{"compound": "hexagonal AlB3N2As2", "space_group": "P-6m2", "method": "rev-vdW-DF2", "a-axis lattice constant [Å]": 3.505, "c [Å]": 11.26, "mass per unit volume [g/cm3]": 3.290, "average nearest-neighbour interatomic distance [Å]": 2.027}
{"compound": "HfZrNi4", "space_group": "P-3m1", "method": "MACE-MPA-0 (machine-learned potential)", "wavenumber of the lowest-lying optical phonon at the Brillouin zone centre (negative if imaginary) [cm^-1]": 71.48}
{"compound": "HfO2", "space_group": "P42/nmc", "system": "+0.8% uniaxial strain along [110]", "expt.": "unstrained HfO2 (P21/c): volume 11.53 Å³/atom (diffraction)", "method": "HSE06", "mean atomic volume [Å³ per atom]": 10.9}
{"compound": "TiVB6", "space_group": "Cm", "method": "r2SCAN", "formation energy [eV atom⁻¹]": -0.55}
{"compound": "orthorhombic Co5Ge", "space_group": "Cmmm", "method": "BEEF-vdW", "formation energy [eV atom⁻¹]": -0.02}
{"compound": "orthorhombic HfO3", "space_group": "Cmcm", "system": "-0.5% biaxial strain parallel to (010)", "method": "optB88-vdW", "electron effective mass m* [m_e]": 1.00}
{"compound": "wurtzite beryllium monoxide", "system": "uniaxial [1-100] strain of -3.6%", "expt.": "unstrained BeO (hP4, P63mc): a = 2.7 Å; unstrained BeO (α, P63mc): density 3.01 g/cm³", "method": "HSE06", "a-axis lattice constant [Å]": 2.623, "c [Å]": 4.381, "mass per unit volume [g/cm3]": 3.110, "average nearest-neighbour interatomic distance [Å]": 1.612, "shortest bond length from Be to its first coordination sphere [Å]": 1.612, "distance from beryllium to the furthest atom in its first coordination sphere [Å]": 1.648}
{"compound": "KO2I", "space_group": "C2/c", "method": "PBEsol", "median photon energy of the optical transitions [eV]": 6.628}